## orthorhombic Ca2BiSb2 (Immm, No. 71), +2.4% biaxial strain in the (100) plane
PBEsol results
remark: without LO-TO splitting
highest optical phonon frequency at Γ: 178 cm^-1

## cubic Zr6GaSb (Pm-3, No. 200)
PET-OMat-S (machine-learned potential) results
remark: without LO-TO splitting
highest optical phonon frequency at Γ: 228 cm^-1

## RhGaS (Pmn21), +2% uniaxial strain along [010], other dimensions held
PET-MAD-S 1.6 (machine-learned potential) results
remark: without LO-TO splitting
highest optical phonon frequency at Γ: 378 cm^-1

## NaBeN (Cmce)
PET-OMat-S (machine-learned potential) results
remark: without LO-TO splitting
highest optical phonon frequency at Γ: 971 cm^-1

## rhombohedral WS2, at 1.5 GPa
r2SCAN+D3(BJ) results
remark: without LO-TO splitting
highest optical phonon frequency at Γ: 441 cm^-1
observed: WS2 (P63/mmc): highest zone-centre phonon 438 cm⁻¹ (at 300 K, by infrared reflectance, on a pressed pellet)

## Cu2MnSnTeSe3 (Cm)
SevenNet-0 (machine-learned potential) results
remark: without LO-TO splitting
highest optical phonon frequency at Γ: 195 cm^-1

## monoclinic CsRbCdCa2O4 (Cm, No. 8)
PBEsol results
remark: without LO-TO splitting
highest optical phonon frequency at Γ: 429 cm^-1

## Cs2Li2PtO4 (C2/m)
r2SCAN+D3(BJ)-ATM results
remark: without LO-TO splitting
highest optical phonon frequency at Γ: 712 cm^-1

## rhombohedral In3AlP3Sb (R3m, No. 160)
BEEF-vdW results
remark: without LO-TO splitting
highest optical phonon frequency at Γ: 324 cm^-1

## MnP-type PdSi (Pnma, No. 62), -1% biaxial strain in the (001) plane
PET-OMAD-S (machine-learned potential) results
remark: without LO-TO splitting
highest optical phonon frequency at Γ: 384 cm^-1

## trigonal BeHg2STe2 (P3m1, No. 156)
PET-OMat-S (machine-learned potential) results
remark: without LO-TO splitting
highest optical phonon frequency at Γ: 483 cm^-1

## TiO2 (C2/m)
PBEsol results
remark: without LO-TO splitting
highest optical phonon frequency at Γ: 789 cm^-1
observed: TiO2 (rutile, P42/mnm): highest zone-centre phonon 826 cm⁻¹ (single crystal, B2g mode)

## rhombohedral RbCO3 (R-3c, No. 167)
LDA results
remark: doubtful: it relaxed to a cell whose proportions differ from the given one's by over 8%; without LO-TO splitting
highest optical phonon frequency at Γ: 1464 cm^-1

## tetragonal GaAl4P5 (I-4, No. 82), +0.8% biaxial strain in the (001) plane
PBEsol results
remark: without LO-TO splitting
highest optical phonon frequency at Γ: 432 cm^-1

## orthorhombic NbCoMo4 (Cmm2, No. 35), +2.4% biaxial strain in the (001) plane
PET-MAD-S 1.6 (machine-learned potential) results
remark: without LO-TO splitting
highest optical phonon frequency at Γ: 223 cm^-1

## monoclinic MgCdHgS3 (Cm, No. 8)
PET-MAD-S 1.6+D3(BJ) (machine-learned potential) results
remark: without LO-TO splitting
highest optical phonon frequency at Γ: 355 cm^-1

## orthorhombic TaW5 (Cmmm, No. 65), at 1.5 GPa
r2SCAN results
remark: without LO-TO splitting
highest optical phonon frequency at Γ: 223 cm^-1

## LaPdZnGe2 (I-4m2), +2% biaxial strain in the (110) plane
r2SCAN results
remark: without LO-TO splitting
highest optical phonon frequency at Γ: 213 cm^-1

## Mg2AgZn2Hg (C2/m), +2.25% biaxial strain in the (001) plane, other dimensions held
PBEsol results
remark: without LO-TO splitting
highest optical phonon frequency at Γ: 232 cm^-1

## trigonal In3Ga5Se5S3 (P3m1, No. 156)
PET-MAD-S 1.6+D3(BJ) (machine-learned potential) results
remark: without LO-TO splitting
highest optical phonon frequency at Γ: 322 cm^-1

## tetragonal Ba2Li (I4/mcm, No. 140)
PET-MAD-S 1.6 (machine-learned potential) results
remark: without LO-TO splitting
highest optical phonon frequency at Γ: 212 cm^-1

## rhombohedral In4NAs2Sb (R3m, No. 160)
r2SCAN results
remark: without LO-TO splitting
highest optical phonon frequency at Γ: 509 cm^-1

## tetragonal VZn2Al (P4/mmm, No. 123), on the lattice of NbZn2Al
PBEsol results
remark: without LO-TO splitting
highest optical phonon frequency at Γ: 291 cm^-1

## rhombohedral H3SBr (R3m, No. 160), +3% uniaxial strain along [1-100]
optB88-vdW results
remark: without LO-TO splitting
highest optical phonon frequency at Γ: 2176 cm^-1